## MgAs2 (#98), Co substitutional on As (Co_As)
r²SCAN, against HSE06's band edges results
position of the defect's donor level below E_CBM: 1.18 eV
deepest defect level measured from the nearest band edge: 0.31 eV
defect-related photoluminescence (PL) peak energy: 0.91 eV
classical capture barrier: 0.78 eV

## Sr (#225), (100) surface plane
vdW-DF3-opt2 results
surface energy per unit area: 0.43 J/m^2

## Mg3Ni3MnO8 (#12)
r²SCAN+U results
D_calc: 4.93 g/cm3
formation energy ΔEcp relative to the most competing phases: 0 meV atom⁻¹

## Ca2CdS3 (Fdd2)
r2SCAN results
ΔHf: -1.68 eV atom⁻¹

## BaSnS3 (#62)
derived from HSE06, and from the study of self-trapping (r²SCAN, with the carrier's self-interaction removed), with any spin-orbit correction results
calculated band gap (including any spin-orbit correction) minus the self-trapped electron level depth: 1.24 eV

## Zn2HfO4 (C2/m), interstitial Mg
the study of a defect (r²SCAN, against HSE06's band edges) results
defect formation energy E_f (EF at midgap, most favorable chemical potentials): 0.20 eV
energy to form the interstitial from its elemental reservoir at a mid-gap Fermi level: -2.48 eV

## Hf3GeC2 (#194), (10-10) surface plane
r2SCAN results
surface energy per unit area: 1.99 J/m^2

## Sr2CuF6 (#64)
r²SCAN+rVV10 results
ΔHf: -3.46 eV atom⁻¹

## CsBiHgSe3 (#63)
G0W0@r²SCAN (with r²SCAN's spin-orbit coupling added) results
calculated Eg^dir (G0W0+SOC): 1.67 eV
calculated energy difference between the lowest direct and fundamental quasiparticle gaps (G₀W₀ including spin–orbit coupling): 0.33 eV

## ZrSbSe (Immm)
r²SCAN+rVV10 results
ΔHf: -1.10 eV atom⁻¹

## La2SnSe5 (Pbam), (100) surface
the study of adsorption in HSE06 (starting from r²SCAN+rVV10's structures) results
E_ads of CO (HSE06): -0.33 eV

## W2B (#63)
r2SCAN results
V/N: 12.2 Å³/atom
measured: W2B (I4/mcm): volume 12.26 Å³/atom (diffraction)